Calculated properties

- CaMgS$_2$ [P3m1]: DFT-r2SCAN bulk elastic modulus 53 GPa
- AcBiSe [I4/mmm]: r2SCAN+rVV10 bulk elastic modulus 61 GPa
- LiSnSbSe$_3$ [P3m1]: r2SCAN+rVV10 bulk elastic modulus 44 GPa
- ScGeO [P4/nmm]: DFT-r2SCAN bulk elastic modulus 108 GPa
- CsSrP [Pnma]: DFT-r2SCAN bulk elastic modulus 26 GPa
- LiPmSb$_2$ [P4/nmm]: r2SCAN+rVV10 bulk elastic modulus 55 GPa
- Mg$_4$Pd$_5$Sb$_4$ [R3m]: r2SCAN+rVV10 bulk elastic modulus 100 GPa
- Sr2PdIn3 [Cm]: DFT-r2SCAN bulk elastic modulus 46 GPa
- ordered CuAlTe$_{1.5}$Se$_{0.5}$ [C2]: DFT-r2SCAN bulk elastic modulus 59 GPa
- Ca$_2$CdAs$_2$ [Cmc2$_1$]: DFT-r2SCAN bulk elastic modulus 47 GPa
- Al$_4$SiC$_4$ [P6$_3$mc]: DFT-r2SCAN bulk elastic modulus 180 GPa [lab value: bulk modulus = 182 GPa (powder, 295 K, energy-dispersive synchrotron X-ray diffraction to 6 GPa)]
- Zr$_4$Cu$_2$N [Fd-3m]: DFT-r2SCAN bulk elastic modulus 147 GPa